First-principles data

Hf₅Al₃N (P6₃/mcm) by r2SCAN => crystal elongation from the Wulff construction 1.01, ECS flatness 1, dominant facet family's share of the equilibrium crystal shape (ECS) area 39 %, Wulff-shape surface energy Σγ_hkl A_hkl/ΣA_hkl 1.98 J/m², formation energy of a 5 nm nanoparticle -0.472 eV/atom, sphericity of the Wulff shape 0.96
PtIn32As7P24 (Cmm2) by r2SCAN+rVV10 => shear modulus μ 29 GPa, E-modulus 75 GPa
Ag₂₄OS₇F₈ (R3) by HSE06 => calculated band gap 1.04 eV
Pr₃CBr₅ (P1̄) by r2SCAN+rVV10 (remark: 4f moments left out) => net magnetization 0.00 μB/atom
CuSbS₃ (R3̄) by an optimally tuned hybrid with spin-orbit coupling => calculated band gap 0.78 eV
Ba₂Ti₆O₁₃ (C2/m) by r2SCAN+U => V/N 12.8 Å3/atom
Li₃TlCl₆ (C2/m) by r2SCAN => ρ 3.35 g/cm3, formation energy with respect to competing phases 8 meV per atom, cohesive energy (E_coh) 3.05 eV/atom
CuZn₂InSe₄(110) surface (I4̄2m) by r2SCAN+rVV10 => electron affinity (semilocal DFT) 4.57 eV, semilocal ionization energy 5.30 eV
Sc5Se3 (Pnma), (110) surface by r2SCAN => surface energy 0.91 J/m²
ordered In₀.₅Ga₀.₅N (I4̄2d), Te_N by a hydrogen-like model (on r2SCAN's band mass) (remark: a hydrogen-like estimate) => donor ionisation energy E_C − E_D calculated with HSE06 0.01 eV, depth of the deepest CTL from the closest band edge (HSE06 hybrid functional) 0.01 eV
MgMnGe (P4/nmm) by r2SCAN => bulk modulus K 67 GPa
Sc₆FeSb₂ (P6̄2m) by r2SCAN => V/N 22.2 Å3/atom [observed: volume = 21.81 Å³/atom (diffraction)]